DFT results

the titanium tantalum oxide Ti3TaO7 in C2221, orthorhombic was studied in SevenNet-l3i5 (machine-learned potential) (remark: without LO-TO splitting), where its top optical phonon equals 616 cm-1.
Within HSEsol, the Mg-Y-Pd compound MgYPd4 in F-43m, cubic (remark: without LO-TO splitting) is found to have a top optical phonon of 302 cm-1.
the Sr-Au-Pb compound Sr2Au3Pb in R-3m, rhombohedral was studied in optB88-vdW (remark: without LO-TO splitting), where its top optical phonon equals 138 cm-1.
Within r²SCAN, the lead tin selenide PbSn4Se5 in R-3m, rhombohedral (remark: without LO-TO splitting) is found to have a top optical phonon of 158 cm-1.
Within GGA-PBEsol, the Sr-Mg-Ag compound SrMgAg5 in I-4m2, tetragonal (+1.5% uniaxial strain along [001], other dimensions held) (remark: without LO-TO splitting) is found to have a top optical phonon of 255 cm-1.
Within PET-MAD-S 1.6 (machine-learned potential), the cadmium tungsten nitride Cd3WN4 in I-42m, tetragonal (remark: without LO-TO splitting) is found to have a top optical phonon of 864 cm-1.
the W-Mo compound W5Mo in P4/mmm, tetragonal (on the lattice of Nb5Mo) was studied in HSE (remark: without LO-TO splitting), where its top optical phonon equals 225 cm-1.
AuSn in Pnma was studied in HSE (remark: without LO-TO splitting), where its top optical phonon equals 140 cm-1.
the zirconium titanium platinum oxide ZrTi2PtO in I4/mcm, tetragonal was studied in SevenNet-l3i5 (machine-learned potential) (remark: without LO-TO splitting), where its top optical phonon equals 467 cm-1.
open-framework Si (Si24) (+1% biaxial strain in the (010) plane) was studied in EDIP (force field) (remark: without LO-TO splitting), where its top optical phonon equals 591 cm-1. As measured, unstrained Si (Fd-3m) has a highest zone-centre phonon of 521 cm⁻¹ (at room temperature, by Raman spectroscopy).
AsRuSb in Pmn21, orthorhombic (on the lattice of NiSbAs) was studied in r²SCAN (remark: without LO-TO splitting), where its top optical phonon equals 299 cm-1.
Within PET-OMAD-S (machine-learned potential), WC-type NNb in P-6m2, hexagonal (remark: without LO-TO splitting) is found to have a top optical phonon of 539 cm-1.
the Zn-Pt-In-Al compound Zn4Pt2InAl in P-6m2, hexagonal was studied in HSE (remark: without LO-TO splitting), where its top optical phonon equals 286 cm-1.
Within GGA-PBEsol, AgPS in Pnma, orthorhombic (+1.2% biaxial strain in the (001) plane) (remark: without LO-TO splitting) is found to have a top optical phonon of 497 cm-1.
Cd2STe6Zn5 in R3m, rhombohedral was studied in PET-OMat-S (machine-learned potential) (remark: without LO-TO splitting), where its top optical phonon equals 288 cm-1.
the cesium tungsten bromide CsWBr6 in R-3m, rhombohedral (+3% biaxial strain in the (0001) plane) was studied in HSE (remark: without LO-TO splitting), where its top optical phonon equals 231 cm-1.
the tantalum molybdenum silicide TaMoSi2 in Pmm2, orthorhombic was studied in GGA-PBEsol (remark: without LO-TO splitting), where its top optical phonon equals 422 cm-1.
BaIn2Ga2 in I4/mmm (+1.2% biaxial strain in the (110) plane) was studied in r²SCAN (remark: without LO-TO splitting), where its top optical phonon equals 199 cm-1.
the lanthanum scandium selenide LaScSe2 in R3m, rhombohedral was studied in GGA-PBEsol (remark: without LO-TO splitting), where its top optical phonon equals 242 cm-1.
SnGe4 in R3m was studied in GGA-PBEsol (remark: without LO-TO splitting), where its top optical phonon equals 274 cm-1.
Ge2La2Se in R-3m, rhombohedral (at 2 GPa) was studied in r²SCAN (remark: without LO-TO splitting), where its top optical phonon equals 181 cm-1.
the Zr-Fe-Au compound ZrFe4Au in F-43m, cubic was studied in MACE-MPA-0 (machine-learned potential) (remark: without LO-TO splitting), where its top optical phonon equals 220 cm-1.
Within r²SCAN, Mg3Zn3SeTe5 in P3m1 (remark: without LO-TO splitting) is found to have a top optical phonon of 317 cm-1.
Within MEAM (force field), CsCl-type MnNi (+3% uniaxial strain along [001]) (remark: without LO-TO splitting) is found to have a top optical phonon of 329 cm-1.